First-principles data

C13H6Cl2N3O2 in P2_1/c, no. 14, -3% (001) biaxial strain by HSE06+D3 => a-axis length 6.865 Å, b 15.36 Å, c 12.67 Å, crystal density 1.674 g cm⁻³, average nearest-neighbor distance 1.206 Å, shortest bond length from N to its first coordination sphere 1.040 Å; vs experiment: C13H6Cl2N3O2 (P21/c): a = 7.134 Å (single crystal, 293 K, single-crystal X-ray diffraction, on the paper's own axes)
HgMg4PbSe4Te2 in Cm, no. 8, -1.5% (010) biaxial strain by DFT-HSE06 => a-axis length 7.503 Å, b 14.02 Å, c 6.916 Å, crystal density 4.912 g cm⁻³, average nearest-neighbor distance 2.637 Å, shortest bond length from Te to its first coordination sphere 2.775 Å
AsBi2K8Rb4Sb in Imm2, no. 44 by DFT-PBEsol => a-axis length 6.203 Å, b 21.21 Å, c 10.73 Å, crystal density 2.985 g cm⁻³, average nearest-neighbor distance 3.492 Å, shortest bond length from As to its first coordination sphere 3.336 Å
MoCl6 in P-31m, at 1 GPa by HSE06+D3 => a-axis length 6.003 Å, c 5.515 Å, crystal density 2.978 g cm⁻³, average nearest-neighbor distance 2.272 Å, shortest bond length from Cl to its first coordination sphere 2.272 Å, maximum first-shell Cl–neighbour separation r_max 2.272 Å
Mo3Se4Te2 in P-6m2 by r2SCAN+D3(BJ) => a-axis length 3.376 Å, c 20.69 Å, crystal density 6.987 g cm⁻³, average nearest-neighbor distance 2.593 Å
Ag3CuS2 in I4_1/a, no. 88, +1.6% (001) biaxial strain by DFT-r2SCAN => a-axis length 9.350 Å, c 10.73 Å, crystal density 6.389 g cm⁻³, average nearest-neighbor distance 2.333 Å, shortest bond length from Ag to its first coordination sphere 2.418 Å, maximum first-shell Ag–neighbour separation r_max 2.875 Å; vs experiment: unstrained Ag3CuS2 (jalpaite, I41/amd): density = 6.93 g/cm³
CoIr3Ge2 in P-6m2, at 8 GPa by DFT-r2SCAN => a-axis length 4.125 Å, c 5.422 Å, crystal density 16.23 g cm⁻³, average nearest-neighbor distance 2.460 Å, shortest bond length from Ge to its first coordination sphere 2.382 Å, maximum first-shell Ge–neighbour separation r_max 2.382 Å
Mo3SSe5 in Cm, no. 8, +0.75% (001) biaxial strain by r2SCAN+D3(BJ) => a-axis length 13.12 Å, b 3.307 Å, c 9.971 Å, crystal density 6.499 g cm⁻³, average nearest-neighbor distance 2.483 Å, shortest bond length from Mo to its first coordination sphere 2.394 Å
CuNiSiSr in P6_3mc, no. 186, -0.8% uniaxial strain parallel to [11-20] by DFT-r2SCAN => a-axis length 4.062 Å, c 10.61 Å, crystal density 5.241 g cm⁻³, average nearest-neighbor distance 2.519 Å, shortest bond length from Cu to its first coordination sphere 2.386 Å, maximum first-shell Cu–neighbour separation r_max 2.457 Å
PtSe6Ti2 in C2/m, no. 12, at 6 GPa by r2SCAN+D3(BJ) => a-axis length 15.06 Å, b 3.522 Å, c 7.030 Å, crystal density 7.094 g cm⁻³, average nearest-neighbor distance 2.502 Å, shortest bond length from Se to its first coordination sphere 2.494 Å
Bi2Se3 in R-3m, no. 166, at 2 GPa by DFT-r2SCAN => a-axis length 4.098 Å, c 27.45 Å, crystal density 8.172 g cm⁻³, average nearest-neighbor distance 2.886 Å, ⟨dNN⟩ (Se site, 6-fold coordination) 2.902 Å; vs experiment: Bi2Se3 (R-3m) at ambient pressure: density = 7.27 g/cm³ (solid at its melting point); Bi2Se3 (paraguanajuatite, R-3m) at ambient pressure: a = 4.133, c = 28.62 Å (synthetic)
Zn5HgSe3Te3 in P3m1, at 1 GPa by DFT-r2SCAN => a-axis length 4.189 Å, c 20.72 Å, crystal density 6.048 g cm⁻³, average nearest-neighbor distance 2.518 Å, shortest bond length from Hg to its first coordination sphere 2.645 Å, maximum first-shell Hg–neighbour separation r_max 2.778 Å